{"compound": "TaSSe", "space_group": "P-6m2", "method": "rev-vdW-DF2", "cell volume per atom [Å3/atom]": 20.8}
{"compound": "PbSi₃C", "space_group": "C2/m", "system": "under 4 GPa", "method": "rev-vdW-DF2", "cell volume per atom [Å3/atom]": 17.4}
{"compound": "WMo₇Ir₅Pt₃", "space_group": "Pm", "system": "uniaxially strained by +1% along [001]", "method": "DFT (PBEsol)", "cell volume per atom [Å3/atom]": 14.7}
{"compound": "AlB₂N₃", "space_group": "Cc", "method": "PET-OMat-S (machine-learned potential)", "cell volume per atom [Å3/atom]": 9.1}
{"compound": "Ru", "system": "(0001)-plane biaxial strain: +1%", "method": "DFT-LDA", "cell volume per atom [Å3/atom]": 13.3, "lab value": "unstrained Ru (P63/mmc): volume = 13.55 Å³/atom (diffraction)"}
{"compound": "LaAlO₃", "space_group": "Imma", "method": "PET-OMat-S (machine-learned potential)", "cell volume per atom [Å3/atom]": 11.1, "lab value": "LaAlO3 (Pm-3m): volume = 11.08 Å³/atom (diffraction)"}
{"compound": "Fe", "space_group": "Fm3̄m", "method": "DFT (PBEsol)", "remark": "doubtful", "cell volume per atom [Å3/atom]": 9.8, "lab value": "Fe (Im-3m): volume = 11.64 Å³/atom (10 K, diffraction)"}
{"compound": "fluorite-type PtAl₂", "space_group": "Fm3̄m", "method": "EAM (force field)", "cell volume per atom [Å3/atom]": 16.9, "lab value": "volume = 17.20 Å³/atom (diffraction)"}
{"compound": "Ta₂W₃VC₆", "space_group": "Cm", "system": "(010)-plane biaxial strain: -2%", "method": "DFT (PBEsol)", "cell volume per atom [Å3/atom]": 10.1}
{"compound": "HgZnSTe", "space_group": "R3m", "system": "under 2 GPa", "method": "r2SCAN meta-GGA", "cell volume per atom [Å3/atom]": 26.3}
{"compound": "ThPt₂Ge₂", "space_group": "P4/nmm", "method": "r2SCAN+SOC", "cell volume per atom [Å3/atom]": 19.0}
{"compound": "HgZn₃S₄", "space_group": "P4̄m2", "system": "(001)-plane biaxial strain: -2.4%", "method": "DFT (PBEsol)", "cell volume per atom [Å3/atom]": 20.2}
{"compound": "Sr2MnS4", "space_group": "I4/mmm", "system": "+2.4% biaxial strain in the (001) plane", "method": "DFT (PBEsol)", "cell volume per atom [Å3/atom]": 22.4}
{"compound": "NaHgH3", "space_group": "Pm-3m", "method": "DFT (PBEsol)", "cell volume per atom [Å3/atom]": 12.2}
{"compound": "Dy₃NiGaSe₇", "space_group": "P6₃", "method": "DFT (PBE)", "cell volume per atom [Å3/atom]": 23.4}
{"compound": "Pb₃Si₂C₃", "space_group": "P3m1", "method": "DFT-LDA", "cell volume per atom [Å3/atom]": 16.7}
{"compound": "Re2S2SeTe", "space_group": "P3m1", "method": "DFT-LDA", "cell volume per atom [Å3/atom]": 18.8}
{"compound": "Rb4AgCl5", "space_group": "Immm", "method": "PET-OMat-S (machine-learned potential)", "cell volume per atom [Å3/atom]": 33.8}
{"compound": "Cs2PbSnBr6", "space_group": "P4/mmm", "system": "-1.2% biaxial strain in the (110) plane", "method": "PET-OMat-S (machine-learned potential)", "cell volume per atom [Å3/atom]": 41.7}
{"compound": "Cd₂SeTe", "space_group": "P4̄m2", "system": "(001)-plane biaxial strain: +2%", "method": "Stillinger-Weber (force field)", "cell volume per atom [Å3/atom]": 31.4}
{"compound": "fluorite HfO₂", "method": "SevenNet-l3i5 (machine-learned potential)", "cell volume per atom [Å3/atom]": 10.9, "lab value": "volume = 11.15 Å³/atom (diffraction)"}
{"compound": "ZrTiSi₂", "space_group": "P2₁/m", "system": "(010)-plane biaxial strain: +0.5%", "method": "MACE-MPA-0 (machine-learned potential)", "cell volume per atom [Å3/atom]": 16.4}
{"compound": "Fe6TeSe5", "space_group": "R3", "system": "at 4 GPa", "method": "r2SCAN meta-GGA", "cell volume per atom [Å3/atom]": 17.4}
{"compound": "WMoSeTe₃", "space_group": "Pm", "system": "(001)-plane biaxial strain: +1%", "method": "PBE+D3(BJ)", "cell volume per atom [Å3/atom]": 23.5}